Task: estimate the SOGGA result for HfNi3Si4 (Pm) (remark: doubtful: it includes the strain energy of another functional's geometry).
Answer: formation energy -0.56 eV per atom

Q: What does MEAM (force field) give for 4H-Ag (P6_3/mmc) (under uniaxial strain of +1% in the [11-20] direction)?
A: The volume is 16.9 Å³ per atom.
Experiment gives unstrained Ag (P63/mmc) a volume of 18.04 Å³/atom (diffraction).

Task: estimate the LDA (VWN) result for L12 Fe3Ga (Pm-3m) (under uniaxial strain of -1.5% in the [111] direction).
Answer: magnetic moment 1.67 μB per atom

Task: estimate the HSE06 hybrid DFT result for CsSrBi (P4/nmm) (at 2 gigapascals).
Answer: volume 45.5 Å³ per atom

Q: What does r2SCAN meta-GGA give for Ir12Co2Ni (I4/m)?
A: The density of states within about 0.4 eV of the Fermi level is 0.936 states/eV per atom, the spin polarisation near the Fermi level is -10.43 % and the largest spin moment on one atom is 1.987 μB.

Q: What does PBEsol+DMFT give for Co2AuCu2In (P3m1) (at 4 gigapascals)?
A: The largest lasting moment of a d shell in the paramagnet is 0.691 μB, the largest instantaneous moment of a d shell is 1.512 μB and the mass enhancement of the quasiparticles is 2.261.

Task: estimate the SevenNet-l3i5 (machine-learned potential) result for Al4CN2S (I-42m).
Answer: elastic constant C44 102.4 GPa, Poisson's ratio (Hill average) 0.300, longitudinal speed of sound in a polycrystal 9.167 km/s, transverse speed of sound in a polycrystal 4.897 km/s and elastic Debye temperature 697.6 K

Task: estimate the PET-OMat-S (machine-learned potential) result for Ni3Ga2Se2 (R-3m).
Answer: formation energy -0.29 eV per atom